According to r²SCAN, on the structure from HSE06, cubic perovskite cesium magnesium fluoride has a high-frequency dielectric constant calculated with r2SCAN of 2.36.

According to r²SCAN+rVV10, NaCl-type silicon monotelluride has a V/N of 23.9 A^3/atom.

According to DFT-r2SCAN, AcTeBr in P2_1/c has a V/N of 40.9 A^3/atom.

According to DFT-PBEsol, CuPt7Zr4Sc4 in P-43m has a ρ_calc of 11.60 g cm⁻³ and a total DOS at the Fermi energy of 0.82 per eV per atom.

According to DFT-PBEsol, Bi2PtTi3Zr3 in P-62m has a formation energy from the elements of -0.51 eV atom⁻¹.

According to r²SCAN+rVV10, Al4BaO7 in Pnma has a V/N of 13.2 A^3/atom.

According to DFT-PBEsol, Be3Os2Si in C2 has a ρ_calc of 11.23 g cm⁻³ and a total DOS at the Fermi energy of 0.72 per eV per atom.

According to DFT-r2SCAN, Ir3LaSi2 in P6/mmm has a ρ_calc of 12.72 g cm⁻³, an energy above the convex hull of competing phases of 25 meV per atom, an atomization energy per atom of 6.78 eV atom⁻¹ and a total DOS at the Fermi energy of 0.31 per eV per atom.

At the DFT-HSE06 level, NaGeP in P63mc shows a calculated E_g^dir of 1.98 eV.

At the r²SCAN+rVV10 level, boron oxide in C2 shows a static dielectric constant of 3.5. In the lab, B2O3 (amorphous) shows a static permittivity of 3.2 (trace sodium oxide impurity).

At the DFT-PBEsol level, Rh4Mg3As in Im-3m shows a PBEsol orientation-averaged coefficient of linear thermal expansion α at 300 K in the full quasiharmonic approximation of 14.5 10⁻⁶/K and a degree of compensation of positive thermal expansion by NTE modes at T = 300 K, calculated with PBEsol of 0.0 %.

According to PBEsol, Reuss's bound at 300 K, CdLa3O in Pm-3m has a B_R (300 K, PBEsol) of 66 GPa.

At the vdW-DF3-opt2 level, NbSCl in Pmmn shows a ρ_calc of 4.61 g cm⁻³, an energy above the convex hull of competing phases of 70 meV per atom and a total DOS at the Fermi energy of 0.39 per eV per atom.

At the DFT-r2SCAN level, SnPdLa in P6_3/mmc shows a V/N of 25.9 A^3/atom.

At the DFT-r2SCAN level, Ba4Nb7O15 in P4/mmm shows a width of the hyperbolic energy window of 0.06 eV, a chroma of 12, a L* value of 55, a red–green coordinate a* of -3, a b* of 12 and a lowest of the three principal plasma energies of 1.63 eV.

At the DFT-HSE06 level, Sc2Te3 in Fddd shows a calculated bandgap energy of 0.69 eV.

According to r²SCAN+rVV10, YBi2O4I in P4/mmm has a calculated bandgap energy of 1.85 eV.

At the r²SCAN+rVV10 level, Sn2Ba2Se3S in Pm shows a formation energy from the elements of -1.46 eV atom⁻¹.

At the r²SCAN+rVV10 level, AuSrTeF in P4/nmm shows a calculated Kane energy at the minimum direct band gap of 2.21 eV.

At the DFT-r2SCAN level, Ni5Ca in P6/mmm shows a V/N of 13.4 A^3/atom.

At the r²SCAN+rVV10 level, Pb3I2Cl4 in P-3m1 shows a ρ_calc of 5.62 g cm⁻³, an energy above the convex hull of competing phases of 41 meV per atom and an atomization energy per atom of 3.12 eV atom⁻¹.

At the a learned potential, quasi-harmonic to first order, on a structure that the potential relaxed and DFT didn't level, Zn2Cd2PdPr in Amm2 shows an average linear thermal expansion coefficient at 300 K (machine-learning potential) of 16.4 10⁻⁶/K, a MLIP-predicted mode-averaged Gruneisen parameter at T = 300 K of 2.04, a thermal pressure coefficient at 300 K from a machine-learning potential of 4.18 MPa/K, an a-axis CTE at 300 K (MLIP) of 10.9 10⁻⁶/K, a coefficient of thermal expansion in the b direction at 300 K calculated with a machine learning interatomic potential of 20.9 10⁻⁶/K and a coefficient of linear thermal expansion parallel to c at 300 K (machine learning force field) of 17.3 10⁻⁶/K.

At the r²SCAN, harmonic level, Sc3BN in P3m1 shows a min. optical phonon freq. at Γ (DFT-r2SCAN, neg. if imag.) of 139 1/cm, a r2SCAN wavenumber of the highest optical mode at Γ excluding the non-analytical term of 597 1/cm, a lowest phonon frequency at cell-doubling wave vectors from r2SCAN (negative values denote imaginary modes) of 54 1/cm, a r2SCAN most negative phonon frequency (0 if no imaginary modes) of 0 1/cm, a maximum phonon frequency (r2SCAN) of 597 1/cm and an average phonon frequency (r2SCAN) of 311 1/cm.

According to r²SCAN+rVV10, Cs3LiAg2Te3 in Pmmn has a static dielectric constant of 9.4.

According to the Bethe-Salpeter equation (on r²SCAN's bands), TaSn2GaO6 in R3 (gap: G0W0) has an E_b^BSE (lowest singlet exciton) of 0.229 eV, an E(first non-dark singlet) − E(S_1) of 0.000 meV and an energy of the lowest singlet exciton relative to the lowest triplet of 10.0 meV.

According to DFT-r2SCAN, CdS in P63/mmc has an average electron effective mass of 0.26 m_e. When CdS (phase not stated) is measured, the electron mass is 0.21 m_e (weighted average over directions).

According to DFT-r2SCAN, Be2BaCl6 in C2 has a V/N of 23.6 A^3/atom.

According to r²SCAN+rVV10, Rb2Se2 in P-62m has a magnetization M of 0.00 Bohr magnetons per atom.

At the r²SCAN+rVV10 level, LiSc in Pm-3m shows a V/N of 21.2 A^3/atom.

According to DFT-r2SCAN, TiLi5N3 in Imm2 has a magnetization M of 0.00 Bohr magnetons per atom.

According to DFT-HSE06, zinc cyanamide in R-3m has a V/N of 10.8 A^3/atom. Experiment gives ZnCN2 (I-42d) a volume of 13.16 Å³/atom (293 K, diffraction).

At the DFT-HSE06 level, TiKO2F in Pmma shows a calculated bandgap energy of 3.68 eV.